* MgSn2O3 (Cmc21), on the lattice of MgZn2O3: DFT-PBEsol N(E) within ~0.4 eV of EF 0.175 states/eV per atom
* ScIn2Al3N6 (P3m1): vdW-DF-C09 directionally averaged hole effective mass (harmonic mean) 0.589 m0
* GeSi3C3Sn (No. 6): rSCAN (remark: doubtful: it includes the strain energy of another functional's geometry) formation energy from the elements 0.24 eV/atom
* Mg3SSe2 (No. 119): optB88-vdW me* 0.21 m0
* Tc2Al (I4/mmm): DFT-r2SCAN softest optical mode frequency at q = 0 (negative if unstable) 269.7 cm⁻¹
* MnFePdNi (No. 99): PET-OMat-S (machine-learned potential) average volume per atom 13.1 Å³ per atom
* ZnSe: PET-MAD-S 1.6 (machine-learned potential) B0 61 GPa; vs measured: bulk modulus 62 GPa (zincblende, ultrasonic)
* Cs2SnBr3I3 (No. 160), +2% biaxial strain in the (11-20) plane, other dimensions held: DFT-PBEsol directionally averaged hole effective mass (harmonic mean) 0.669 m0, strain energy 2.081 meV per atom, half-trace of the in-plane stress tensor (compression negative) 0.419 GPa
* HfMoV2O8 (No. 3): DFT-r2SCAN N(E) within ~0.4 eV of EF 0.510 states/eV per atom, electron spin polarization in an energy window around EF 98.94 %, largest atomic spin magnetic moment 1.346 Bohr magnetons
* ordered Hf1.5Ti1.5C2 (No. 156): DFT-PBEsol (remark: doubtful) N(E) within ~0.2 eV of EF 0.279 states/eV per atom
* LaN (No. 225), on the lattice of PrN: DFT-PBE B0 193 GPa; vs measured: LaN (rocksalt (B1), Fm-3m): bulk modulus 135 GPa (powder, 300 K, high-pressure XRD)
* TiSi3O8 (No. 160): DFT-HSE06 calculated band-gap energy 5.99 eV
* AgNiCuBi (No. 156), on the lattice of AgAuCuBi: DFT-PBEsol N(E) within ~0.2 eV of EF 0.488 states/eV per atom
* rock-salt NaF (No. 225), -2% uniaxial strain along [110]: vdW-DF-cx strain energy 1.161 meV per atom, tension-positive uniaxial stress -1.408 GPa
* PbSnSTe (No. 25): SevenNet-l3i5 (machine-learned potential) formation energy from the elements -0.37 eV/atom
* CdHg5Se6 (No. 5): DFT-PBE crystallographic density Dx 7.694 g/cm^3, mean nearest-neighbour distance 2.550 Å, a 20.85 Å, unit-cell parameter b 4.634 Å, c 7.419 Å, conventional unit cell angle β 106.8 °